First-principles data

crystal, symmetry, system, method, remark, result, measured
AlCu, P21/m, +2% biaxial strain in the (010) plane, PBEsol, -, cell volume per atom 13.8 Å³/atom, unstrained AlCu (C2/m): volume 14.03 Å³/atom (diffraction)
trigonal Si2CGe, "P3m1, #156", -, PBEsol, -, density of states within about 0.4 eV of the Fermi energy 0.229 states/eV per atom, -
monoclinic SnSiO4, "P2, #3", "+2% biaxial strain in the (001) plane, other dimensions held", SevenNet-0 (machine-learned potential), -, ΔE vs. the undeformed cell 1.925 meV atom⁻¹; direction-averaged in-plane stress σip (positive for tension) 0.927 GPa, -
W2MoN3, R32, R32 order with 42% unlike pairs, LDA, -, density of states within about 0.4 eV of the Fermi energy 0.521 states/eV per atom; energy per atom referenced to the R32-ordered phase with 67% unlike pairs -1.482 meV atom⁻¹, -
Rb2AgInF6, Fm-3m, -, rSCAN, -, CBM effective mass 0.47 m_e, -
orthorhombic Gd2ErFeSi3, "Cmcm, #63", -, PBE+U, -, length of lattice vector a 4.082 angstrom; unit-cell parameter b 10.50 angstrom; unit-cell edge length c 13.06 angstrom, -
orthorhombic FeCo3, "Cmmm, #65", +1.5% uniaxial strain along [001], BLYP, -, cell volume per atom 11.7 Å³/atom, -
cubic Ba2SmPaO6, "Fm-3m, #225", -, r2SCAN, -, net magnetization 0.50 μ_B/atom, -
Al4TeSe2S, P3m1, -, PBEsol+D3(BJ), -, formation energy per atom -0.54 eV per atom, -
monoclinic FeMoPBi, "Pm, #6", -, PBE, -, formation energy per atom 0.04 eV per atom, -
VPtTe4, P2/m, -3% biaxial strain in the (001) plane, PBE+D3(BJ), -, cell volume per atom 24.0 Å³/atom, -
PbGeSi4N8, Pm, -, GFN1-xTB (tight binding), -, hole effective mass (harmonic mean over directions) 1.595 m_e, -
hexagonal tungsten mononitride, "P63mc, #186", +3% biaxial strain in the (0001) plane, PBEsol, -, computed energy band gap 0.00 eV, -
cubic germanium(IV) nitride, "I-43d, #220", -1.2% uniaxial strain along [110], PBEsol, -, CBM effective mass 0.22 m_e, -
trigonal MgCu3O4, "P3m1, #156", -, SevenNet-0 (machine-learned potential), without LO-TO splitting, ω_max(Γ) 522 cm-1, -
trigonal TlIn2P3, "P3m1, #156", +1.5% uniaxial strain along [1-100], SevenNet-l3i5 (machine-learned potential), without LO-TO splitting, ω_max(Γ) 325 cm-1, -